DFT results

Si4CSnGe2 (Cm, #8); HISS; calculated band gap Eg: 0.0 eV
Al6PSb5 (Pmm2, #25); hybrid DFT (HSE06); calculated band gap Eg: 1.3 eV
IrP2 (P2_1/c, #14); hybrid DFT (HSE06); calculated band gap Eg: 1.2 eV; vs experiment: optical gap 1.1 eV (arsenopyrite, single crystal, 295 K, contains 0.24 wt% Sn and 0.006 wt% Cu, optical absorption)
KIBr2 (R-3m, #166); PBEsol+D3(BJ); calculated band gap Eg: 1.7 eV
YHg3(0001) slab (P6_3/mmc, #194), film thickness 9.7 Å; r2SCAN+SOC; calculated band gap Eg: 0.0 eV; vs experiment: bulk YHg3 (P63/mmc): band gap 0 eV (a metal, no gap)
BaY3Ru, (001) film, about 13 Å thick (on the ordered crystal's own axes); DFT (PBEsol); calculated band gap Eg: 0.0 eV
Pt4NiAl5 (Cmmm); PBEsol+DMFT; calculated band gap Eg: 0.0 eV
Mg3S2Se (Cm, #8); HSEsol; calculated band gap Eg: 3.9 eV
Sc8Si4Te3Se (R-3m, #166); r2SCAN+SOC; calculated band gap Eg: 0.0 eV
In2Ga2SeS3 (Fmm2, #42); evGW@r2SCAN (remark: doubtful); calculated band gap Eg: 0.7 eV
Rh5Pt4 (I4/mmm, #139); hybrid DFT (HSE06); calculated band gap Eg: 0.0 eV
In2Sn7(10-10) slab (P-31m, #162), film thickness 14.8 Å; hybrid DFT (HSE06); calculated band gap Eg: 0.0 eV
Ta2NbRu (Fm-3m); DFT (r2SCAN); calculated band gap Eg: 0.0 eV
RuCo2PtAl4, (11-20)-oriented film, around 8 Å thick, {110} surface in the parent cubic setting, substitutional Ga on the outermost Al sites; DFT (r2SCAN); calculated band gap Eg: 0.0 eV
Sc2InAlN4 (P4mm), (110) surface, 11.1 Å film; r2SCAN+D3(BJ); calculated band gap Eg: 1.1 eV
NbWMo2 (Immm, #71); HISS; calculated band gap Eg: 0.0 eV
Ni3Te2Se4(110) slab (C2/m, #12), film thickness 10.8 Å; hybrid DFT (HSE06); calculated band gap Eg: 0.0 eV
NaBeP(11-20) slab (P6_3/mmc, #194), film thickness 5.5 Å; SOGGA; calculated band gap Eg: 1.4 eV
SrGaSi (P-6m2), (11-20) surface, 4.2 Å film; HSE12s; calculated band gap Eg: 0.0 eV
ScMo2Al4 (I4/mmm), (101) surface, 8.2 Å film; DFT-LDA; calculated band gap Eg: 0.0 eV
Ti2Sn(001) slab (I4/mmm, #139), film thickness 13.5 Å; hybrid DFT (HSE06); calculated band gap Eg: 0.0 eV
V2CrMn (Fm-3m, #225); vdW-DF2; calculated band gap Eg: 0.0 eV
Pd3Sb2(010) slab (Ibam, #72), film thickness 16.3 Å; HSEsol; calculated band gap Eg: 0.0 eV
L12 NbIr3(311) slab, film thickness 4.7 Å; hybrid DFT (HSE06); calculated band gap Eg: 0.0 eV